{"formula": "NaBa2Sr2SiS4", "sg": "I-4", "xc": "DFT (r2SCAN)", "volume [Å³/atom]": 29.3}
{"formula": "BiLiO3", "sg": "R-3", "xc": "hybrid DFT (HSE06)", "volume [Å³/atom]": 12.5}
{"formula": "Sc2TeI4", "sg": "Im-3m", "xc": "r2SCAN+rVV10", "volume [Å³/atom]": 38.0}
{"formula": "As2Se2S", "sg": "Pnma", "xc": "r2SCAN+D4", "volume [Å³/atom]": 24.6}
{"formula": "Al3ScC3", "sg": "P63/mmc", "xc": "r2SCAN+rVV10", "volume [Å³/atom]": 11.5, "lab value": "volume 11.68 Å³/atom (diffraction)"}
{"formula": "YPd", "sg": "Pnma", "xc": "DFT (r2SCAN)", "volume [Å³/atom]": 22.3}
{"formula": "Re3As7", "sg": "Im-3m", "xc": "r2SCAN+rVV10", "volume [Å³/atom]": 16.8, "lab value": "volume 16.55 Å³/atom (diffraction)"}
{"formula": "N2OC2F33P5", "sg": "R3m", "xc": "r2SCAN+rVV10", "volume [Å³/atom]": 12.8}